Se (space group P3121), +2% uniaxial deformation along [11-20], cell otherwise fixed by LDA (remark: doubtful: the gap is so narrow that the bands may be inverted) → CBM effective mass 0.07 m_0
Na3CaLuSe4 (space group P-43m) by PBEsol → cell volume per atom 29.5 Å3/atom
SrCaZr2O6 (space group Imm2), at a pressure of 15 GPa by PBE0@PBE → calculated electronic band gap 6.53 eV
Mo6SbS8 (space group R-3), +4.5% biaxial strain in the (0001) plane by CHGNet 0.3.0 (machine-learned potential) → cell volume per atom 20.2 Å3/atom
CoNi7Si3Ge (space group Pm), uniaxial strain ε = +2.4% along [001] by PBEsol → unit cell dimension a 4.902 angstrom, b-axis lattice constant 3.675 angstrom, unit cell dimension c 7.239 angstrom, volumetric mass density 7.981 g/cc, average nearest-neighbor distance 2.310 angstrom, shortest bond length from Co to its first coordination sphere 2.292 angstrom
YSi2NbO8 (space group I-4), ε_biax = +1.5% in the (100) plane by PBEsol → cell volume per atom 10.1 Å3/atom
BiNbO4 (space group Cmmm) by r²SCAN → cell volume per atom 14.1 Å3/atom; vs measured: BiNbO4 (P-1): volume 13.55 Å³/atom (diffraction)
W4Se3Te5 (space group P3m1), ε_biax = +1.6% in the (0001) plane by rev-vdW-DF2 → calculated minimum direct energy gap 0.709 eV
Sn3GeSi2N8 (space group Pm), ε_biax = -1.6% in the (010) plane by PBE0@PBE → calculated electronic band gap 3.31 eV
Ta2NbAl9 (space group Fmmm) by PBEsol → average DOS within approximately ±0.4 eV of the Fermi level 0.182 states/eV per atom
GeTiO3 (space group P4mm) by PBEsol → directionally averaged hole effective mass (harmonic mean) 0.611 m_0
Sr2GaTaO6 (space group Fm-3m), ε_biax = +2% in the (110) plane by PBEsol → static ε_r 46.2; vs measured: unstrained Sr(Ga0.5Ta0.5)O3 (alloy, cubic): static permittivity 26.9
InGa4P5 (space group I-4m2) by HSE06 → calculated minimum direct energy gap 2.185 eV
MnCo (space group Pm-3m), +3% biaxial strain parallel to (111), zero out-of-plane strain by PBEsol → average nearest-neighbor distance 2.433 angstrom, shortest bond length from Mn to its first coordination sphere 2.433 angstrom, longest center-to-vertex distance in the Mn coordination polyhedron 2.498 angstrom
PtMn3 (space group Pm-3m), lattice fixed to that of PtNi3 by PBE → average DOS within approximately ±0.2 eV of the Fermi level 1.193 states/eV per atom, spin polarization around the Fermi energy 15.63 %, largest on-site spin moment 0.692 μB; vs measured: PtMn3 (Pm-3m): ordered moment 3 μB (for Mn, give or take 0.3, at 77 K, by neutron diffraction, on a powder)
TlGeVO5 (space group C2/c) by PBE+U → magnetic moment per atom 0.12 Bohr magnetons per atom